GaAlP2 (P-4m2), +0.75% uniaxial strain along [001]; PBEsol; volume: 20.3 Å³/atom
In2HfNbSi2 (P-3m1); SevenNet-0 (machine-learned potential); volume: 19.0 Å³/atom
CrSBr (Pmmn); LDA; volume: 20.7 Å³/atom
CaCd2ZnO4 (Pm), Pm order with 62% unlike pairs; PBE; volume: 16.0 Å³/atom
LaIn3 (Pm-3m); PET-OMat-S (machine-learned potential); volume: 27.6 Å³/atom
TiSSe (P3m1); rev-vdW-DF2; volume: 20.4 Å³/atom
wurtzite AlP, at 4 GPa; PET-OMAD-S (machine-learned potential); volume: 19.6 Å³/atom
K2TaNbO6 (Fm-3m); MACE-MPA-0 (machine-learned potential); volume: 13.2 Å³/atom
MgHgSeTe (R3m); r2SCAN; volume: 30.9 Å³/atom
Mg2PdAg (P4/mmm); r2SCAN; volume: 16.9 Å³/atom
Fe2PtPd (P4/mmm); MACE-MPA-0 (machine-learned potential); volume: 14.1 Å³/atom
GeS (R3m), -2% biaxial strain in the (0001) plane; rev-vdW-DF2; volume: 20.2 Å³/atom; vs observed: unstrained GeS (Pnma): volume 20.54 Å³/atom (diffraction)